Calculated properties

Within r2SCAN meta-GGA, Cu2HgPbS2Te2 [Fmm2] is found to have an electronic DOS in a window of about ±0.2 eV centered on the Fermi energy of 0.352 states/eV per atom.

Within DFT (PBEsol), Lu2TaNbO8 [P-1] is found to have an atomic volume of 11.7 Å3/atom.

Within DFT (PBEsol), Si7C [Pm] (P = 5 GPa) is found to have an electronic DOS in a window of about ±0.2 eV centered on the Fermi energy of 0.111 states/eV per atom.

Rh2BiAsS2 [P21] was studied in PET-OMat-S (machine-learned potential), where its lowest optical phonon frequency at Γ (imaginary shown as negative) equals 87.83 1/cm.

ZrSe2 [R-3m] (with the lattice vectors of SnSe2) was studied in HSEsol, where its calculated band gap equals 0.96 eV. When unstrained ZrSe2 (phase not stated) is measured, the band gap is 1.2 eV (single crystal, 298 K, indirect, E perpendicular to c, optical transmission).

LiYbTe2 [R-3m] was studied in BEEF-vdW, where its atomic volume equals 28.3 Å3/atom.

ordered In0.75Al0.25As0.5Sb0.5 [P-4m2] was studied in DFT-LDA, where its formation energy equals -0.16 eV atom⁻¹.

Within MACE-MPA-0 (machine-learned potential), ordered In0.625Ga0.25Sc0.125N [P3m1] is found to have an atomic volume of 14.8 Å3/atom.

ordered In0.5Ga0.5B2 [Immm] was studied in r2SCAN meta-GGA, where its formation energy equals 0.50 eV atom⁻¹.

Ba8Sn3GeP8 [P1] was studied in DFT (PBEsol), where its me* equals 0.47 m_e.

Within r2SCAN meta-GGA, LaC2 [Fm-3m] (with the lattice vectors of LaN2) is found to have an average nearest-neighbor distance of 2.527 Å and an average distance from the C site to its 4 nearest neighbors of 2.527 Å.

NbMnNiAl [F-43m] was studied in MACE-MPA-0 (machine-learned potential), where its formation energy equals -0.29 eV atom⁻¹.

Within DFT (PBEsol), Zn5In2S8 [I-4m2] (+1.6% uniaxial strain along [110], other dimensions held) is found to have a me* of 0.16 m_e.

Within r2SCAN meta-GGA, PbSn2ZnTe4 [P2/m] is found to have an atomic volume of 30.7 Å3/atom.

PbCu2GeO4 [I222] was studied in DFT (PBEsol), where its formation energy equals -1.05 eV atom⁻¹.

Within r2SCAN+D3(BJ), C14H10N2 [P21/c] (P = 0.5 GPa) is found to have an atomic volume of 8.7 Å3/atom. Experiment gives C14H10N2 (P21/c) at ambient pressure a volume of 9.51 Å³/atom (296 K, diffraction).

Ir2Co2RhAl5 [C2/m] was studied in DFT (PBEsol), where its average distance from the Rh site to its 14 nearest neighbors equals 2.712 Å.

Ti2MoNi [P4/mmm] was studied in DFT (PBEsol), where its formation energy equals -0.29 eV atom⁻¹.

TaVP2O10 [P4mm] (at 2 GPa) was studied in r2SCAN meta-GGA, where its atomic volume equals 11.4 Å3/atom.

Within SevenNet-l3i5 (machine-learned potential), ZrScRu7 [Cm] is found to have a bulk modulus B0 of 191 GPa.

Within DFT (PBEsol), MnP-type PdGe [Pnma] ((001) plane strained biaxially by -1.2%) is found to have a calculated band gap of 0.00 eV.

Hf3Zr3GeSi2 [P-62m] ((11-20) plane strained biaxially by +1.5%) was studied in r2SCAN meta-GGA, where its calculated band gap equals 0.00 eV.

Within MACE-MPA-0 (machine-learned potential), C15 CaIr2 [Fd-3m] is found to have an atomic volume of 18.2 Å3/atom.

Within SOGGA, Pb2LaBiO6 [C2/m] is found to have a me* of 0.48 m_e.